First-principles data

Task: estimate the DFT-PBEsol result for ZrTiN2 (P3m1).
Answer: density of states N(E) averaged over approximately E_F ± 0.4 eV 0.303 states/eV per atom

Q: What does DFT-PBEsol give for a (100)-cut slab of LaFeSi (thickness: approx. 8 Å, indexing: ordered cell)?
A: The a-axis length is 4.046 Å, the b-axis length is 7.023 Å, the mean nearest-neighbor separation is 2.431 Å and the thickness excluding van der Waals radii is 6.555 Å.

Q: What does DFT (LDA) give for a 2D sheet of CrSiTe3 (chromium silicon tritelluride)?
A: The ionization potential (IP) is 5.2 eV.

Task: estimate the WC result for face-centered cubic palladium(111) (13.4 Å thick layer).
Answer: density of states N(E) averaged over approximately E_F ± 0.2 eV 2.215 states/eV per atom

Q: What does DFT-PBE give for NbAl5 (P6322)?
A: The V/N is 16 Å³/atom.

Task: estimate the r²SCAN+rVV10 result for t-zirconium(IV) oxide(100) (9.1 Å thick layer).
Answer: EA 2.0 eV
Experimentally, ZrO2 (phase not stated) has an electron affinity of 2.4 eV.

Q: What does DFT-r2SCAN give for a neutral vacancy on the Al sublattice (8-fold site) in Y3Ti3Al2C2 (P4mm) (calculated in a cell of 30 atoms)?
A: The density of states N(E) averaged over approximately E_F ± 0.4 eV is 0.766 states/eV per atom.

Task: estimate the DFT-r2SCAN result for a neutral Nb vacancy (site 1 of 2) in Nb3Ag (P2/m) (32-atom cell).
Answer: density of states N(E) averaged over approximately E_F ± 0.4 eV 0.834 states/eV per atom

Q: What does DFT-PBEsol give for a (10-10)-cut slab of SrIn2 (~9 Å thick, outermost In replaced by Mg)?
A: The E_vac − E_F is 3.7 eV.

Q: What does DFT-PBE give for a neutral vacancy on the S sublattice (site 3 of 4) in Mg8S4Se3Te (P3m1) (vs. pure elements, 48 atoms/cell)?
A: The E_f is 4.3 eV.

Task: estimate the PW91 result for WC-type zirconium monosulfide (remark: doubtful: it includes the strain energy of another functional's geometry).
Answer: formation energy per atom -1.8 eV atom⁻¹

Q: What does DFT-PBE give for Sr2SeS(110) (P4/mmm) (6.2 Å thick layer)?
A: The EA is 1.9 eV.

Q: What does DFT-r2SCAN give for Fe substituting for Re in hcp Re (P63/mmc) (1 in 36) (remark: doubtful: it includes the strain energy of another functional's geometry)?
A: The substitution energy is 0.8 eV.

Task: estimate the DFT-PBEsol result for VRh2Sn (I4/mmm).
Answer: density of states N(E) averaged over approximately E_F ± 0.2 eV 0.823 states/eV per atom, average v_F 2.236 10⁵ m/s, near-E_F spin polarization 70.38 % and largest atomic spin magnetic moment 1.046 μB

Q: What does DFT-PBE give for a 2D sheet of CdMnBr3Cl?
A: The ionization potential (IP) is 6.0 eV.

Task: estimate the revPBE result for Li3GaAl2O6(100) (C2/m) (8.7 Å thick layer).
Answer: EA 2.4 eV

Task: estimate the DFT-r2SCAN result for As substituting for S (next to 1 Cd and 3 Hg) in CdHgSTe (P3m1) (1 in 8).
Answer: computed electronic gap between occupied and empty levels 0.000 eV

Task: estimate the WC result for the (001) facet of LiNbO3 (lithium metaniobate) (C2/c) (19.6 Å thick layer) (remark: doubtful: it includes the strain energy of another functional's geometry).
Answer: surface formation energy 2.5 J/m2

Task: estimate the PBE+D3(BJ) result for WMoO4 (Cm).
Answer: formation energy per atom -1.9 eV atom⁻¹

Q: What does DFT-PBEsol give for neutral Nb on the Sn site in A15 niobium-three-tin (calculated in a cell of 32 atoms) (remark: doubtful: the average over energy may be far from the value at the Fermi level itself, and can even change the other way)?
A: The density of states N(E) averaged over approximately E_F ± 0.4 eV is 0.980 states/eV per atom.

Task: estimate the DFT (LDA) result for In2Ga3N2As3(100) (Imm2) (7.8 Å thick layer).
Answer: EA 4.8 eV

Task: estimate the PBE+D3(BJ) result for a 2D sheet of MoSSe (P-3m1) (2L).
Answer: EA 4.6 eV

Task: estimate the HSE06@PBE result for the (100) surface of SiGeC2 (P-4m2) (4.7 Å film, hydrogen-capped).
Answer: ionization potential (IP) 5.5 eV

Task: estimate the DFT-PBEsol result for a Hf dopant on a Zr site in C15 ZrV2 (1 out of 8).
Answer: substitution energy -0.1 eV

Task: estimate the DFT-PBEsol result for a neutral vacancy on the O sublattice in CdZnO2 (P-4m2) (biaxially strained by -2.4% in the (001) plane (ordered-cell indices), supercell of 32 atoms).
Answer: mean outward relaxation of the nearest neighbours around the defect -0.120 Å and maximum change in position of a host atom 0.343 Å

Q: What does DFT-PBE give for a neutral vacancy on the O sublattice (site 1 of 4) in BaSrTi2O6 (BST 50/50) (P4mm) (vs. pure elements, 30 atoms/cell)?
A: The E_f is 5.3 eV.

Task: estimate the DFT-PBEsol result for InGaN2 (R3m).
Answer: V/N 13 Å³/atom

Task: estimate the r²SCAN+D3(BJ) result for GaTeCl (Pnnm).
Answer: V/N 29 Å³/atom
In the lab, it shows a volume of 28.80 Å³/atom (diffraction).

Q: What does PET-OMat-S (machine-learned potential) give for Sn7Si (P-43m)?
A: The formation energy per atom is 0.1 eV atom⁻¹.

Q: What does PBE0+D3(BJ) give for Na3Ag2Cl5 (Immm)?
A: The computed minimum direct band gap is 4.383 eV.

Q: What does PW91 give for fcc copper(111) (8.4 Å thick layer)?
A: The E_vac − E_F is 4.8 eV.
When it is measured, the work function is 4.94 eV (single crystal, (111) face, clean surface).

Q: What does HSE06@PBE give for GaAlN2(11-20) (P3m1) (4.7 Å thick layer)?
A: The computed VBM–CBM gap is 2.8 eV.